Calculated properties

Q: What does HSEsol give for monoclinic ordered Mg0.25Zn0.75Se (Cm)?
A: The calculated bandgap is 2.55 eV.

Q: What does r²SCAN give for monoclinic ordered Hf0.25Zr0.5Ti0.25O2 (Cm)?
A: The calculated bandgap is 3.32 eV.

Q: What does LDA give for monoclinic Al3SbP2 (Cc)?
A: The calculated bandgap is 1.17 eV.

Task: estimate the r²SCAN result for hexagonal WS3 (P6/mmm) (at 8 GPa).
Answer: calculated bandgap 0.00 eV

Q: What does PBE+D3 give for In2Al3AsSb4 (Imm2) (on the lattice of Ga2Al3AsSb4)?
A: The calculated bandgap is 0.76 eV.

Task: estimate the TPSS result for tetragonal MoTi3Nb2N6 (P4/mmm) (at the lattice parameters of HfTi3Nb2N6).
Answer: calculated bandgap 0.00 eV

Task: estimate the HSE result for orthorhombic CdAs (Pbca) (remark: doubtful: the step to a band edge, which was taken from another method's bands, may not hold here).
Answer: calculated bandgap 0.59 eV

Q: What does GGA-PBEsol give for orthorhombic ZrVP (Pnma) (-1.5% (100) biaxial strain)?
A: The calculated bandgap is 0.00 eV.

Task: estimate the HSE06@PBE result for monoclinic HgCd5Se5Te (Cm).
Answer: calculated bandgap 0.94 eV

Task: estimate the LDA result for trigonal SnGeCO (P3m1).
Answer: calculated bandgap 0.00 eV

Q: What does RPBE give for GaScO3 (R3m) (on the lattice of GaAlO3)?
A: The calculated bandgap is 3.13 eV.

Task: estimate the PBE0+D3(BJ)-ATM result for tetragonal LuNaSSe (I4_1md) (+0.5% strain applied along the [110] axis).
Answer: calculated bandgap 3.58 eV

Q: What does r²SCAN give for rhombohedral ordered In1.5Al0.5O3 (R3) (+1% (11-20) biaxial strain)?
A: The calculated bandgap is 2.32 eV.

Task: estimate the HSE result for tetragonal ordered Sc0.5Al0.5N (P4/mmm).
Answer: calculated bandgap 1.82 eV

Q: What does LDA give for hexagonal Lu2CoIn3 (P6_3/mmc) (spin-paired calculation)?
A: The calculated bandgap is 0.00 eV.

Task: estimate the PBE0@PBE result for CdZnSe2 (P3m1) (+1% uniaxial strain along [0001]).
Answer: calculated bandgap 2.28 eV
Measurements on unstrained CdZnSe2 (alloy, F-43m) find a band gap of 2.1 eV (experimental value quoted from Adachi's 2009 compilation).